SnGe₄ in Cm, no. 8, neutral germanium vacancy (site 6 of 8), 30-atom cell
functional: hybrid DFT (HSE06)
electronic DOS in a window of about ±0.4 eV centered on the Fermi energy: 0.153 states/eV per atom

Pb6Se5 in C2/m
functional: DFT-PBEsol
lowest Γ-point phonon frequency excluding acoustic modes (imaginary reported as negative): 26.69 cm-1

Sr₅N₂S₂ in C2/m, no. 12
functional: TASK
direction-averaged hole mass mh (harmonic mean): 2.575 m_e

Ba₃Sc₂Bi₄ in C2/m, no. 12, neutral bismuth vacancy (6-fold site), 27-atom cell
functional: WC
total magnetization of the cell: 2.992 μB
maximum spin magnetic moment on a single atom: 0.651 μB

PdZn₅ in Amm2, no. 38
functional: DFT (r2SCAN)
cell volume per atom: 13.9 A^3/atom

HgTlF₆ in P1̄, no. 2, atomically thin sheet, 2 layers
functional: SOGGA
calculated electronic band gap: 0.00 eV

BaNiO₃ in P6₃mc, no. 186, zinc replacing nickel, 1 in 6
functional: DFT-PBEsol
lattice parameter a: 5.585 Å
c: 4.837 Å
mean dopant–neighbour distance over the 6 closest atoms: 2.027 Å
volumetric strain based on volume per atom: 0.867 %

In₄P₃Sb in P1, no. 1, neutral phosphorus vacancy (site 1 of 3), 32-atom cell, from the pure elements
functional: r2SCAN+rVV10
remark: doubtful: it includes the strain energy of another functional's geometry
formation energy E_f: 2.81 eV

Mo2SSeTe2 in Cm, sheet, 3 layers
functional: HSE06+D3
mean NN distance: 2.506 Å
out-of-plane distance between the outermost atoms: 17.56 Å
mean interlayer distance: 6.885 Å

AgC₄NH₃I in P1̄, no. 2
functional: DFT (LDA)
calculated widest DOS gap near the Fermi level EF: 1.431 eV
calculated gap between the highest occupied and lowest unoccupied levels: 1.431 eV
experiment: optical gap = 2.92 eV (powder, diffuse reflectance)

MnFeNi₂ in R3m, no. 160, (112̄0) surface plane, 4.9 Å film
functional: DFT-PBEsol
remark: doubtful
electronic DOS in a window of about ±0.2 eV centered on the Fermi energy: 1.317 states/eV per atom
spin polarization near the Fermi level: -30.96 %
maximum spin magnetic moment on a single atom: 3.130 μB

Fr₂PdH₆ in Fm3̄m, no. 225
functional: DFT (r2SCAN)
cell volume per atom: 21.4 A^3/atom